Computed values

Formula, Space group, Case, Theory, Remark, Result, measured
Rh2LaGe2, "I4/mmm, #139", -, PBEsol, -, formation energy -0.9 eV/atom, -
TiIn2MnO6, "P-6m2, #187", -1% uniaxial strain along [11-20], LDA, -, volume 11 Å³/atom, -
KH2PO3S, "Cm, #8", -0.5% biaxial strain in the (010) plane, LDA, -, hole mass (harmonic mean over directions) 6.922 m_e, -
1T-hafnium disulfide, -, +3.38% shear strain between [1-100] and [11-20], HSE06, -, calculated band gap 1.6 eV, "unstrained HfS2 (1T, CdI2-type, P-3m1): band gap = 1.99 eV (300 K, optical absorption)"
Mo2SSe3, P-6m2, -, PBE, doubtful: it includes the strain energy of another functional's geometry, formation energy -0.7 eV/atom, -
Sn6NiCo2, "P-3m1, #164", -, LDA, -, formation energy -0.1 eV/atom, -
Al2Au3Co3, "Fmmm, #69", -, PBEsol, -, volume 14 Å³/atom, -
InGa3Se3S, P3m1, -2.4% biaxial strain in the (0001) plane, LDA, -, calculated band gap 1.0 eV, -
LaFeO3 (lanthanum ferrite), "Pm-3m, #221", -, PBE, -, magnetic moment 0.5 μB/atom, "LaFeO3 (orthorhombic perovskite, Pnma): saturation moment per atom = 0.0088 μB (single crystal, in a saturating field, weak ferromagnetic moment of canted antiferromagnet)"
Hf2N2S, "P-3m1, #164", -, SevenNet-l3i5 (machine-learned potential), -, energy relative to the P63/mmc structure 19.79 meV/atom, -
SnHfPb2O6, "P4/mmm, #123", at 10 GPa, revTPSS, -, volume 13 Å³/atom, -
InScY2N4, "R3m, #160", -, LDA, -, hole mass (harmonic mean over directions) 0.426 m_e, -
SnMn3, "P6_3/mmc, #194", "+1% biaxial strain in the (0001) plane, other dimensions held", PBEsol, -, mean distance to the nearest neighbour 2.508 Å; shortest distance from Mn to its first shell of neighbours 2.439 Å; longest distance from Mn to its first shell of neighbours 2.982 Å, -
MoScLa2, "Pmm2, #25", -, LDA, doubtful, mean Fermi velocity 2.508 10⁵ m/s, -
Ga2Co3Fe3C, "P4mm, #99", at 1.5 GPa, PBEsol, -, magnetic moment 0.8 μB/atom, -
TaAlPb2O6, "P4/mmm, #123", "+1% biaxial strain in the (001) plane, other dimensions held", PBE, -, lowest optical phonon at the zone centre (negative if imaginary) -55.71 cm⁻¹; mean electronic relative permittivity 6.603; long-wavelength refractive index (mean over directions) 2.570, -
ordered Ge0.9Si0.1, "I-4m2, #119", -, PBE, -, formation energy 0.0 eV/atom, -
Zn4SSeTe2, P3m1, -, r2SCAN, -, lattice constant a 4.119 Å; lattice constant c 13.50 Å; density 5.255 g/cm³; mean distance to the nearest neighbour 2.474 Å, -
GaIn2BAs4, "Pm, #6", -, PBEsol, -, mean distance from the As site to its first shell of neighbours 2.410 Å, -
CrNbGe, "P-62m, #189", +3% uniaxial strain along [0001], PBEsol, -, mean transverse strain -1.006 %, -
chalcopyrite CuGaSe2, I-42d, "+1.6% biaxial strain in the (001) plane, other dimensions held", SevenNet-0 (machine-learned potential), -, "energy relative to the unstrained cell 4.292 meV/atom; mean in-plane stress, positive in tension 1.832 GPa", -
B2NP, "R3m, #160", -, PBEsol, -, lowest optical phonon at the zone centre (negative if imaginary) 289.6 cm⁻¹, -
NbTiHfN3, "P-3m1, #164", P-3m1 order with 33% unlike pairs, PET-OMat-S (machine-learned potential), -, formation energy -1.5 eV/atom, -
GaN (gallium nitride), "P-6m2, #187", -, GFN1-xTB (tight binding), -, volume 12 Å³/atom, GaN (P63mc): volume = 11.52 Å³/atom (diffraction)
NbReTe4, "P-6m2, #187", at 4 GPa, rev-vdW-DF2, -, calculated band gap 0.0 eV, -
HfSiO4 (hafnium silicate), "C2, #5", -, PBE, -, formation energy -3.0 eV/atom, "HfSiO4 (I41/amd): formation enthalpy = -2050 kJ/mol (powder, 298 K, drop solution calorimetry)"
3C-silicon carbide, "F-43m, #216", -, PBE, -, bulk modulus 213 GPa, "bulk modulus = 211 GPa (β (3C), 298 K, from elastic constants)"
WSeTe, "Cm, #8", -0.8% biaxial strain in the (001) plane, rVV10, -, longest distance from Te to its first shell of neighbours 2.767 Å; strain normal to the (001) plane 0.319 %, -
Sn3SrO4, -, 2D slab, PBEsol, doubtful, ionization potential 3.3 eV, -
ReNbS2Se2, "P-6m2, #187", -, rev-vdW-DF2, -, formation energy -0.6 eV/atom, -
Al2CuAg2, "Immm, #71", +1% biaxial strain in the (001) plane, LDA, -, density of states within about 0.2 eV of the Fermi level 0.294 states/eV per atom, -
YNi2B2C (yttrium nickel borocarbide), "I4/mmm, #139", -, CHGNet 0.3.0 (machine-learned potential), -, volume 11 Å³/atom, -